PBE+D3(BJ) gives hexagonal MoNbS3Se in #187 a heat of formation of -0.98 eV per atom. As measured, LiNbO3 (R-3c) has a volume of 10.29 Å³/atom (diffraction). PBE+rVV10L predicts that paraelectric LiNbO3 has an average volume per atom of 11.0 Å³/atom.